orthorhombic SrPbZr₂S₆ (Pmm2, no. 25) by r2SCAN => mean atomic volume 26.0 A^3/atom
tetragonal Mg₂Co₃Ni₃C₂ (P4̄m2, no. 115) by LDA => mean atomic volume 10.2 A^3/atom
cubic SrF2 (Fm-3m), +1% biaxial strain in the (110) plane by PBEsol => softest optical mode frequency at q = 0 (negative if unstable) 203.4 1/cm, orientationally averaged electronic relative permittivity ε_r,∞ 2.272, n_∞ (orientational average) 1.507; vs experiment: SrF2 (Fm-3m): electronic permittivity = 2.07 (on a single crystal); unstrained SrF2 (Fm-3m): refractive index = 1.438 (at 589 nm, 298 K)
zinc-blende Si₀.₅Ge₀.₅ by GFN1-xTB (tight binding) => isotropic shear modulus μ (Hill approximation) 39.03 GPa, modulus of elasticity (Hill average) 100.0 GPa, elastic tensor component C11 114.3 GPa, elastic tensor component C12 57.34 GPa, elastic tensor component C44 48.20 GPa
α-NaS, biaxial ε_∥ = +1%, (0001) plane by PBE => unit cell dimension a 7.748 Å, length of lattice vector c 5.365 Å, mass density 1.966 g/cm³, mean distance to the closest neighbouring atom 2.533 Å, minimum distance from Na to its nearest neighbors 2.881 Å, longest Na–neighbour distance in the first coordination sphere 2.973 Å; vs experiment: unstrained NaS (α, Na2O2 type, P-62m): density = 2.01 g/cm³; unstrained NaS (P-62m): a = 7.629, c = 5.394 Å (X-ray rotation and powder photographs)
LiScO2 (R-3m) by PBEsol => mass density 3.473 g/cm³, mean distance to the closest neighbouring atom 2.132 Å, unit cell dimension a 3.087 Å, length of lattice vector c 14.59 Å, mean distance between the scandium site and the 4 closest atoms 2.106 Å
rhombohedral BiSbTe₃ (R3m, no. 160), biaxially strained by -2.25% in the (0001) plane, cell otherwise fixed by CHGNet 0.3.0+D3(BJ) (machine-learned potential) (remark: without LO-TO splitting) => highest optical phonon frequency at Γ 144 1/cm; vs experiment: unstrained BiSbTe3 (alloy, R-3m): highest zone-centre phonon = 155.5 cm⁻¹ (Raman)
L1₂-ordered Pt₃Ag, biaxial ε_∥ = +1.5%, (110) plane by WC => N(E) within ~0.2 eV of E_F 0.895 states/eV per atom
MnB2 (P6/mmm), at 5 GPa by LDA => N(E) within ~0.4 eV of E_F 0.319 states/eV per atom, highest spin moment of any atom 1.912 μB; vs experiment: MnB2 (P6/mmm) at ambient pressure: ordered moment = 2.6 μB (for Mn, by neutron diffraction)
trigonal Mg₂Hg₄S₃Te₃ (P3m1, no. 156) by PET-MAD-S 1.6 (machine-learned potential) => isotropic shear modulus μ (Hill approximation) 13.97 GPa, modulus of elasticity (Hill average) 38.06 GPa, elastic tensor component C11 67.65 GPa, elastic tensor component C12 33.83 GPa, elastic tensor component C13 32.64 GPa, elastic tensor component C33 81.40 GPa
monoclinic SnReSe₄ (P2/m, no. 10) by LDA => N(E) within ~0.2 eV of E_F 0.781 states/eV per atom, degree of spin polarisation around E_F 10.77 %, highest spin moment of any atom 0.336 μB
monoclinic ordered GeS₀.₅Se₀.₅ (P2₁/m, no. 11), [100]–[010] shear strain: +4.5% by rev-vdW-DF2 => harmonic mean of the directional hole effective masses 0.493 mₑ, strain energy E_s 5.980 meV per atom, shear component of the stress tensor 1.919 GPa